DFT results

WMoSTe3 (space group P3m1) (+1.2% uniaxial strain along [1-100]) was studied in rVV10, where its lowest optical phonon at the zone centre (negative if imaginary) equals 23.02 cm⁻¹.
rhombohedral ordered Ge0.5Si3Sn0.5C3 (space group R3m) (-1% [11-20] uniaxial strain) was studied in DFT-PBE, where its lattice constant a equals 3.223 Å, its lattice constant c equals 58.14 Å, its density equals 4.141 g/cm³, its mean distance to the nearest neighbour equals 1.943 Å, its shortest distance from Si to its first shell of neighbours equals 1.844 Å and its longest distance from Si to its first shell of neighbours equals 1.959 Å.
Within DFT-PBEsol, ScInN2 (space group P4/mmm) is found to have a calculated smallest direct gap of 0.875 eV.
orthorhombic PtAuAg2Zn4 (space group Pmmm) was studied in PET-OMat-S (machine-learned potential) (remark: doubtful: it relaxed to a cell whose proportions differ from the given one's by over 8%), where its formation energy equals -0.2 eV per atom.
Within LAK, trigonal CoNiCu (space group P3m1) is found to have a calculated band gap of 0.0 eV.
Ge3C2S2 (space group P3) (+3% biaxial strain in the (0001) plane, other dimensions held) was studied in AM05, where its density of states within about 0.4 eV of the Fermi level equals 0.171 states/eV per atom.
Within vdW-DF-C09, cubic LaZn (space group Pm-3m) is found to have a density of states within about 0.2 eV of the Fermi level of 0.952 states/eV per atom and a mean Fermi velocity of 4.672 10⁵ m/s.
Within DFT (LDA), AlN (space group P-6m2) is found to have a bulk modulus of 119 GPa. As measured, AlN (wurtzite, P63mc) has a bulk modulus of 202 GPa.
Co2Fe2Ru2O9 (space group P-3c1) was studied in DFT-r2SCAN, where its net magnetic moment equals 0.0 μB per atom.
Co2NiSi3 (space group P-3m1) (on the lattice of Co2NiAl3) was studied in LDA (VWN), where its density of states within about 0.2 eV of the Fermi level equals 0.561 states/eV per atom.
Within SevenNet-l3i5+D3(BJ) (machine-learned potential), monoclinic ordered In0.25Al0.75As (space group Cm) is found to have a volume of 24 Å³ per atom.
Within DFT-PBE, ZrCoH3 (space group Cmcm) is found to have a longest distance from Zr to its first shell of neighbours of 2.241 Å.
tetragonal TiW3Co8 (space group P-4m2) was studied in PET-OMat-S (machine-learned potential) (remark: without LO-TO splitting), where its highest zone-center phonon frequency equals 390 cm⁻¹.
bronze-phase titanium(IV) oxide was studied in DFT-PBEsol, where its mean electron effective mass equals 2.01 electron masses. When TiO2 (anatase, I41/amd) is measured, the electron mass is 1 m_e (single crystal).
Within SevenNet-0 (machine-learned potential), monoclinic ordered Zr0.5Ti0.5Si (space group P2_1/m) (+1% (100) biaxial strain) is found to have an energy relative to the unstrained cell of 2.513 meV/atom and a mean in-plane stress, positive in tension of 2.408 GPa.
MnPd2Sb (space group P4/mmm) (spins alternating (110) planes) was studied in DFT-PBE, where its net magnetic moment equals 0.0 μB per atom. In the lab, MnPd2Sb (Fm-3m) shows a net moment of 1.1 μB/atom.
monoclinic LiCo2GaO4 (space group C2/m) (under 4 GPa pressure) was studied in DFT-PBEsol (remark: doubtful), where its density of states within about 0.2 eV of the Fermi level equals 0.112 states/eV per atom.
CdTe5 (space group Pmna) (+0.5% uniaxial strain along [010]) was studied in PBEsol+D3(BJ), where its density of states within about 0.4 eV of the Fermi level equals 0.510 states/eV per atom.
CsCl-type ruthenium monosilicide (space group Pm-3m) (-1% (001) biaxial strain) was studied in DFT-PBEsol, where its calculated band gap equals 0.0 eV. When unstrained RuSi (P213) is measured, the band gap is 0.31 eV (activated resistivity).
cubic BaSrHfSnO6 (space group F-43m) was studied in TPSS (remark: doubtful), where its hole mass (harmonic mean over directions) equals 1.174 m_e.
Within SCAN, B2 argentous fluoride ((001) biaxial strain, ε∥ = +2%, ε⊥ = 0) (remark: doubtful) is found to have a density of states within about 0.2 eV of the Fermi level of 0.053 states/eV per atom.
monoclinic In3PAsSb (space group Cm) was studied in PET-MAD-S 1.6+D3(BJ) (machine-learned potential), where its bulk modulus equals 56 GPa.
cubic gold (space group Fm-3m) was studied in EAM (force field), where its bulk modulus equals 167 GPa. Measurements on it find a bulk modulus of 173 GPa (fcc).
Within HSE06@PBE, monoclinic ordered Ga1.5Al0.5O3 (space group Cm) is found to have a calculated band gap of 4.5 eV. As measured, Ga1.5Al0.5O3 (alloy, monoclinic beta, C2/m) has a band gap of 5.15 eV (film, XPS energy loss onset).